{"formula": "CsK4CuO3", "sg": "P4/mmm, tetragonal", "case": "non-spin-polarized", "xc": "r²SCAN", "calculated electronic band gap [eV]": 1.86}
{"formula": "Ti4CoNi", "sg": "P4/mmm, tetragonal", "xc": "r²SCAN", "bulk modulus [GPa]": 146}
{"formula": "Sr3SnSe4", "sg": "Cmc2_1, orthorhombic", "xc": "a fit to the RPA's screening (on r2SCAN's bands)", "range-separation parameter [Å⁻¹]": 1.17}
{"formula": "CaTeO4", "sg": "Pbcn, orthorhombic", "xc": "r²SCAN", "cell volume per atom [Å^3/atom]": 13.8, "experiment": "CaTeO4 (Pna21): volume 16.87 Å³/atom (293 K, diffraction)"}
{"formula": "Zn4SbPI2", "sg": "I-4", "xc": "HSEsol", "formation energy [eV/atom]": -0.35}
{"formula": "AgAsS2", "sg": "P21", "xc": "GGA-PBE", "formation energy [eV/atom]": -0.09}
{"formula": "YbRu2P2", "sg": "I4/mmm, tetragonal", "xc": "r²SCAN", "modulus of rigidity (G) [GPa]": 99.7, "Young's modulus of elasticity [GPa]": 243}
{"formula": "Li4Fe3F12", "sg": "R-3", "xc": "r2SCAN+U", "cell volume per atom [Å^3/atom]": 10.3}
{"formula": "Tl(PF6)Ar2", "sg": "P-3m1, trigonal", "xc": "HSE", "calculated electronic band gap [eV]": 7.62}
{"formula": "RbPS3", "sg": "C222_1, orthorhombic", "xc": "HSEsol", "cell volume per atom [Å^3/atom]": 27.2}
{"formula": "LiCo(CN2)2", "sg": "C2/c, monoclinic", "xc": "r2SCAN+rVV10", "formation energy [eV/atom]": -0.18}
{"formula": "Cr3AsS7", "sg": "R3, rhombohedral", "xc": "r²SCAN", "density ρ [g/cm³]": 3.82, "atomization energy per atom [eV/atom]": 3.71}